| formula | space group | system | expt. | functional | remark | computed electronic band gap [eV] |
|---|---|---|---|---|---|---|
| NbCo | Pnma | (001) surface, 7.5 Å film | - | DFT-PBEsol | - | 0.00 |
| Tl2S2Te(110) surface | Cmc21, #36 | 17.8 Å film | - | r2SCAN+rVV10 | - | 0.97 |
| NbYAsO(100) surface | P4/nmm, #129 | 5.9 Å film | - | DFT-HSE06 | - | 0.00 |
| PbZnYb | - | (10-10) slab, about 8 Å thick, with Li for the outermost Zn | - | HSE12 | - | 0.00 |
| Sn3GaSc2(101) surface | I41/amd, #141 | 8.2 Å film | - | DFT-HSE06 | - | 0.00 |
| MoFe4 | I4/m | - | - | MS-B86bl | doubtful | 0.00 |
| MnW3V4(110) surface | P4/mmm, #123 | 10.6 Å film | - | DFT (LDA) | - | 0.00 |
| MoW3V3(010) surface | P-1, #2 | 12.6 Å film | - | DFT-r2SCAN | - | 0.00 |
| Pt2Fe(001) surface | I4/mmm, #139 | 5.7 Å film | - | DFT-HSE06 | - | 0.00 |
| SnHf4Se9Te | Cm, #8 | - | - | HSE06+D3 | - | 0.56 |
| SmN | Fm-3m | - | SmN (Fm-3m): optical gap 1.3 eV (give or take 0.1, at an unstated temperature, by optical reflection and transmission, on a polycrystalline film) | DFT-r2SCAN | - | 0.00 |
| ZnCu2RuY4 | R-3m, #166 | - | - | r2SCAN+D3(BJ) | - | 0.00 |
| LaIrIn4 | Pmma | (001) surface, 22.3 Å film | - | DFT-r2SCAN | - | 0.00 |
| Mo4WNb(100) surface | Cmm2, #35 | 7.9 Å film | - | HISS | - | 0.00 |
| Cu4Ni4Pd | I4/mmm, #139 | - | - | DFT-PBEsol | - | 0.00 |
| RhCa3(010) surface | Pnma, #62 | 9.3 Å film | - | DFT-r2SCAN | - | 0.00 |
| ScPd7Ga2 | I4/mmm | - | - | HISS | - | 0.00 |
| spinel cadmium aluminate | - | - | - | DFT-PBEsol | - | 2.75 |
| Pt2Rh | - | (001) slab, about 12 Å thick, with Pd for the outermost Pt | - | DFT-HSE06 | - | 0.00 |
| GaInSe2 | P3m1, #156 | 2D form, 1 layer | - | HSE06@PBE | - | 2.32 |
| RuCaBa2O6 | Fm-3m, #225 | - | - | OFR2 | not the ground state | 0.00 |
| BiCaS2Br(010) surface | C2/m, #12 | 8.0 Å film | - | DFT-r2SCAN | - | 2.55 |
| Sc2MnNiO6 | P21/c | (010) surface, 8.0 Å film | - | HISS | not the ground state | 3.11 |
| In3GaSe4Te4 | P1 | - | - | DFT-HSE06 | - | 1.36 |
| hexalithium uranate (Li6UO6) | R-3m, #166 | (10-11) surface plane, 10.3 Å film | - | HISS+SOC | - | 4.79 |
| Ta2Ti | I4/mmm, #139 | - | - | DFT-r2SCAN | - | 0.00 |
| Co2MoTi3Si3(010) surface | Amm2, #38 | 16.1 Å film | - | DFT-HSE06 | - | 0.00 |
| Pt2S3Se | Cm, #8 | 2D form, 2 layers | - | r2SCAN+D3(BJ)+SOC | - | 1.02 |
| TlK | - | (11-20) slab, about 11 Å thick | - | DFT-HSE06 | - | 0.00 |
| ZrAgAl | P-62m | (10-10) surface, 17.6 Å film | - | DFT-HSE06 | - | 0.00 |
| SnSc2MgO6(10-10) surface | P-3m1, #164 | 11.6 Å film | - | DFT-HSE06 | - | 2.71 |
| Zr4YN4(001) surface | I4/m, #87 | 6.8 Å film | - | DFT-HSE06 | - | 0.00 |